Computed values

At the r2SCAN level, boron carbide (B13C2) shows a superconducting transition temperature for μ* = 0.10 of 35 K and a superconducting transition temperature for μ* = 0.16 of 20 K.
At the r²SCAN+rVV10 level, AgAlSiSe4 (I-4) shows a per-axis rms displacement of Ag atoms from equilibrium at 0 K of 0.051 Å, a per-axis rms displacement of Al atoms from equilibrium at 0 K of 0.054 Å, a per-axis rms displacement of Si atoms from equilibrium at 0 K of 0.049 Å and a per-axis rms displacement of Se atoms from equilibrium at 0 K of 0.045 Å.
According to r²SCAN with spin–orbit coupling, CaAg2Te2 (P-3m1) has a σ/τ (undoped, 900 K) of 0.0013 ×10¹⁸ per Ω m s.
According to HSE06 with spin–orbit coupling, hole carriers in Ti3O5(SeO3) (P1) has a thermopower at 900 K for a doping level of 1e+18 cm⁻³ of 785 μV/K, a thermopower at 900 K for a doping level of 1e+19 cm⁻³ of 586 μV/K, a thermopower at 900 K for a doping level of 1e+20 cm⁻³ of 388 μV/K and a thermopower at 900 K for a doping level of 1e+21 cm⁻³ of 187 μV/K.
At the r²SCAN+U level, Ba3CaFe2O9 (P6_3/mmc) (at T = 300 K) shows a phononic part of the thermal conductivity for heat flow along the crystallographic a axis of 2.5 W m-1 K-1, a lattice thermal conductivity along the b axis of 2.5 W m-1 K-1 and a lattice part of the thermal conductivity along c of 2.8 W m-1 K-1.
At the r²SCAN+rVV10 level, SnS2 (R-3m) shows a heat capacity per unit mass at room temperature of 0.373 J g⁻¹ K⁻¹.
According to r²SCAN+rVV10, CsGdS2 (R-3m) has a volume of 29.3 Å³ per atom. Experimentally, it has a volume of 29.41 Å³/atom (293 K, diffraction).
At the HSE06 level, the Si 2p3/2 XPS peak of La10Si8O3 (P6/mmm) shows a core-electron binding energy (CEBE) measured from the Fermi level of 98.69 eV.